YbCo2Si2 (I4/mmm): theory against experiment

### Net moment
| source | value | notes |
|---|---|---|
| r2SCAN | 0.066 μB/atom | calculated |
| measured | 0.28 μB | saturation moment per atom, in a saturating field, along a, 0.05 K, Faraday magnetometry |
| measured | 0.136 μB | saturation moment per atom, in a saturating field, along c, 0.05 K, Faraday magnetometry |